{"formula": "antiperovskite InNTi3", "case": "(001) biaxial strain, ε = +1%", "xc": "SOGGA", "V/N [Å^3/atom]": 14.3}
{"formula": "Hg2Sn2Sr", "sg": "P21/m, no. 11", "xc": "r²SCAN", "V/N [Å^3/atom]": 28.6}
{"formula": "Al2SSe", "sg": "P21/m, no. 11", "xc": "r2SCAN+D3(BJ)", "V/N [Å^3/atom]": 23.4}
{"formula": "Ag2AuPt", "sg": "R-3m, no. 166", "case": "-2.4% strain applied along the [0001] axis", "xc": "PET-MAD-S 1.6 (machine-learned potential)", "V/N [Å^3/atom]": 16.6}
{"formula": "Co3Cu", "sg": "P63/mmc, no. 194", "xc": "PET-OMat-S (machine-learned potential)", "V/N [Å^3/atom]": 11.1}
{"formula": "BeCd3Te4", "sg": "I-42m", "xc": "HSE", "V/N [Å^3/atom]": 31.5}
{"formula": "FePt9W2", "sg": "P4/mmm, no. 123", "xc": "HSE", "V/N [Å^3/atom]": 15.1}
{"formula": "PdSiZr", "sg": "Pnma, no. 62", "case": "pressurized to 4 GPa", "xc": "PET-MAD-S 1.6+D3(BJ) (machine-learned potential)", "V/N [Å^3/atom]": 15.8}
{"formula": "Co2HfSn", "sg": "P42/mmc, no. 131", "case": "opposite spins on successive (100) layers", "xc": "GGA-PBEsol", "V/N [Å^3/atom]": 14.7, "lab value": "Co2HfSn (Fm-3m): volume = 15.03 Å³/atom (diffraction)"}
{"formula": "As2BIn2Sb", "sg": "Imm2, no. 44", "xc": "SevenNet-l3i5 (machine-learned potential)", "V/N [Å^3/atom]": 25.8}
{"formula": "ScSiS3", "sg": "P-31m", "xc": "r2SCAN+D3(BJ)+SOC", "V/N [Å^3/atom]": 21.2}
{"formula": "BiCa2NbO6", "sg": "C2/m, no. 12", "case": "-3% strain applied along the [010] axis", "xc": "SevenNet-0 (machine-learned potential)", "V/N [Å^3/atom]": 14.2}
{"formula": "Cd3Hg2Te5", "sg": "Imm2", "xc": "Stillinger-Weber (force field)", "V/N [Å^3/atom]": 33.9}
{"formula": "ReTe2 (rhenium ditelluride)", "sg": "P-6m2, no. 187", "xc": "r2SCAN+rVV10", "V/N [Å^3/atom]": 27.5}
{"formula": "SeO2", "sg": "Pmc21", "case": "+1.5% biaxial strain in the (100) plane", "xc": "HSE06+D3", "V/N [Å^3/atom]": 15.3, "lab value": "unstrained SeO2 (P42/mbc): volume = 14.75 Å³/atom (286 K, diffraction)"}
{"formula": "cubic strontium stannate", "case": "(111) biaxial strain, ε = +1.5%", "xc": "rigid-ion Morse (force field)", "V/N [Å^3/atom]": 13.7, "lab value": "unstrained SrSnO3 (Pnma): volume = 13.13 Å³/atom (diffraction)"}
{"formula": "Al4HfIr5", "sg": "P4/mmm, no. 123", "xc": "TPSS", "V/N [Å^3/atom]": 14.3}
{"formula": "C2N2Se3", "sg": "Pnma, no. 62", "case": "pressurized to 3 GPa", "xc": "PET-OMAD-S+D3(BJ) (machine-learned potential)", "V/N [Å^3/atom]": 16.9, "lab value": "C2N2Se3 (Pnma) at ambient pressure: volume = 21.32 Å³/atom (125 K, diffraction)"}
{"formula": "cyclohexasulfur (sulphur)", "case": "(11-20) biaxial strain, ε = -1.5%", "xc": "PET-MAD-S 1.6+D3(BJ) (machine-learned potential)", "V/N [Å^3/atom]": 23.2, "lab value": "unstrained S (R-3): volume = 23.56 Å³/atom (183 K, diffraction)"}
{"formula": "Au2Cu", "sg": "Cmmm, no. 65", "xc": "GGA-PBEsol", "V/N [Å^3/atom]": 15.2}
{"formula": "Mg2P2Zn", "sg": "Ibam, no. 72", "xc": "GGA-PBEsol", "V/N [Å^3/atom]": 17.8}
{"formula": "21H-silicon carbide", "xc": "r2SCAN+D3(BJ)", "V/N [Å^3/atom]": 10.2, "lab value": "SiC (R3m): volume = 10.33 Å³/atom (diffraction)"}
{"formula": "NZnZr2", "sg": "Cmcm, no. 63", "xc": "MACE-MPA-0 (machine-learned potential)", "V/N [Å^3/atom]": 15.7}
{"formula": "W4Mo3", "sg": "I4/mmm", "case": "+2% uniaxial strain along [110]", "xc": "EAM (force field)", "V/N [Å^3/atom]": 16.0}
{"formula": "PbCd4S5", "sg": "I4/mmm", "xc": "GGA-PBEsol", "V/N [Å^3/atom]": 21.0}
{"formula": "C10H15N3S8", "sg": "P1", "xc": "HSE06+D3", "V/N [Å^3/atom]": 13.0}
{"formula": "Pd4Sc3Ti", "sg": "I4/mmm, no. 139", "xc": "PET-MAD-S 1.6 (machine-learned potential)", "V/N [Å^3/atom]": 17.3}
{"formula": "Ca3OZn", "sg": "Pm-3m, no. 221", "case": "(110) biaxial strain, ε = +2%", "xc": "HISS", "V/N [Å^3/atom]": 23.3}
{"formula": "CdHgSe4Zn2", "sg": "I-4, no. 82", "xc": "HSE", "V/N [Å^3/atom]": 26.0}
{"formula": "Hg2Be2SeTe3", "sg": "P3m1", "xc": "PET-OMat-S (machine-learned potential)", "V/N [Å^3/atom]": 28.0}
{"formula": "C2H4N2S2", "sg": "P21/c, no. 14", "case": "pressurized to 3 GPa", "xc": "r2SCAN+D4", "V/N [Å^3/atom]": 10.5}
{"formula": "F11Fe6O", "sg": "Amm2, no. 38", "xc": "PBE+U", "V/N [Å^3/atom]": 12.5}